DFT results

Task: estimate the r2SCAN meta-GGA result for Sn5Si3C2 (Cm).
Answer: density 5.598 g/cm³, mean distance to the nearest neighbour 2.226 Å, lattice constant a 23.85 Å, lattice constant b 3.259 Å, lattice constant c 5.494 Å and β of the conventional cell 102.8 °

Q: What does DFT (PBE) give for Si2GeO6 (C2, no. 5) (uniaxial strain ∥ [100]: -1.5%)?
A: The calculated smallest direct gap is 4.781 eV.

Q: What does HSE06@PBE give for the tungsten molybdenum telluride WMo3Te8 (Pmm2, no. 25) (under biaxial strain of +0.8% in the (010) plane)?
A: The calculated band gap is 1.08 eV.

Q: What does revPBE+D3 give for w-BN (P63mc) (+2.4% biaxial strain in the (0001) plane, other dimensions held)?
A: The energy relative to the unstrained cell is 22.48 meV/atom and the mean in-plane stress, positive in tension is 24.11 GPa.

Task: estimate the DFT (PBE) result for the cesium tin sulfide Cs4SnS4 (P-43m, no. 215).
Answer: calculated smallest direct gap 2.168 eV

Q: What does DFT-LDA give for a freestanding sheet of MoSTe (remark: doubtful)?
A: The ionization potential is 4.54 eV.

Q: What does MACE-MPA-0 (machine-learned potential) give for the gallium aluminum antimonide Ga2AlSb3 (I-4m2, no. 119) (under biaxial strain of -1% in the (001) plane)?
A: The energy relative to the unstrained cell is 1.275 meV/atom and the mean in-plane stress, positive in tension is -0.691 GPa.

In experiments on LiCuO (I4/mmm), a = 8.514, c = 3.809 Å (diffraction).
Q: What does DFT (PBEsol) give for the lithium copper oxide LiCuO (I4/mmm, no. 139)?
A: The density is 4.316 g/cm³, the mean distance to the nearest neighbour is 1.868 Å, the lattice constant a is 8.348 Å, the lattice constant c is 3.820 Å and the mean distance from the Li site to its 4 nearest neighbours is 1.979 Å.

Task: estimate the r2SCAN meta-GGA result for KH2PO3Te (Cm) (+2.4% uniaxial strain along [010]).
Answer: energy relative to the unstrained cell 1.037 meV/atom and uniaxial stress, positive in tension 0.986 GPa

Q: What does MACE-MPA-0 (machine-learned potential) give for the hafnium aluminum nitride HfAlN (P31m, no. 157)?
A: The volume is 13.0 Å³ per atom.

In the lab, Al0.5In0.5N (alloy, wurtzite, P63mc) shows an optical gap of 2.56 eV (film, sputtered on sapphire, degenerate n-type 10^20-10^21 cm-3, Burstein-Moss shifted).
Q: What does HSE06@PBE give for the indium aluminum nitride InAlN2 (P3m1, no. 156)?
A: The calculated smallest direct gap is 1.687 eV.

Task: estimate the DFT (PBEsol) result for PtGe2Se3 (Immm, no. 71).
Answer: formation energy -0.17 eV per atom

Task: estimate the SevenNet-l3i5 (machine-learned potential) result for A15 Cr3Pt (initial space group Pm-3n).
Answer: energy relative to the P63/mmc structure -24.28 meV/atom

Q: What does rev-vdW-DF2 give for B2NP (P-6m2, no. 187) (remark: without LO-TO splitting)?
A: The highest zone-center phonon frequency is 1340 cm⁻¹.

Q: What does DFT (PBEsol) give for Pb2ZrGeO6 (Amm2, no. 38) (under biaxial strain of -3.6% in the (100) plane)?
A: The calculated band gap is 1.90 eV.

Q: What does MACE-MPA-0 (machine-learned potential) give for the indium aluminum oxide InAlO3 (R3c, no. 161)?
A: The volume is 10.6 Å³ per atom.